orthorhombic CoAgGe<sub>2</sub> (Pmn2<sub>1</sub>, No. 31) / DFT-PBE / volume: 16.8 Å³/atom
GaBPSb (P3m1), +0.8% biaxial strain in the (10-10) plane / PET-MAD-S 1.6 (machine-learned potential) / volume: 19.4 Å³/atom
monoclinic LaTaO<sub>4</sub> (P2<sub>1</sub>/c, No. 14) / SevenNet-l3i5 (machine-learned potential) / volume: 14.5 Å³/atom [lab value: LaTaO4 (Cmc21): volume = 13.72 Å³/atom (diffraction)]
SnGe4SeTe4 (R3m) / rev-vdW-DF2 / volume: 27.6 Å³/atom
Au2ZnSiS4 (I-42m), at 2 GPa / PET-OMAD-S (machine-learned potential) / volume: 19.6 Å³/atom
orthorhombic HfZrN (Cmmm, No. 65), at p = 8 GPa / DFT-PBEsol / volume: 14.8 Å³/atom
half-Heusler HfNiSi, (001) plane strained biaxially by -2.25% / DFT-PBE / volume: 15.7 Å³/atom
KSc3VP4 (P-43m) / DFT (LDA) / volume: 25.8 Å³/atom
clinopyroxene CoGeO<sub>3</sub>, FM ordering / DFT (r2SCAN) / volume: 11.0 Å³/atom [lab value: CoGeO3 (C2/c): volume = 11.11 Å³/atom (diffraction)]
rhombohedral SnSi<sub>6</sub>C<sub>7</sub> (R3m, No. 160), ε_[1-100] = -3%, uniaxial / DFT-PBEsol / volume: 10.9 Å³/atom
monoclinic TiSiO<sub>4</sub> (P2, No. 3) / rigid-ion Morse (force field) / volume: 16.3 Å³/atom
rhombohedral CdZnS<sub>2</sub> (R3m, No. 160) / Stillinger-Weber (force field) / volume: 22.2 Å³/atom
CuAl2O2S2 (Imma), +1.5% uniaxial strain along [010] / DFT-PBEsol / volume: 13.0 Å³/atom
orthorhombic Ru<sub>2</sub>MoSi<sub>6</sub> (Immm, No. 71) / DFT-PBE / volume: 13.5 Å³/atom
tetragonal Sr<sub>2</sub>NbTiO<sub>6</sub> (P4/mmm, No. 123), (001) plane strained biaxially by -1.5% / SevenNet-l3i5 (machine-learned potential) / volume: 12.8 Å³/atom
Ti2CN (R-3m), -1.2% uniaxial strain along [1-100] / DFT-PBE / volume: 9.8 Å³/atom